First-principles data

According to PBE+D3, tetragonal AlInN2 in P4/mmm has a volume of 11.0 Å³/atom.
At the r2SCAN level, Heusler TiFe2Sn shows a volume of 13.4 Å³/atom. As measured, TiFe2Sn (Fm-3m) has a volume of 13.96 Å³/atom (diffraction).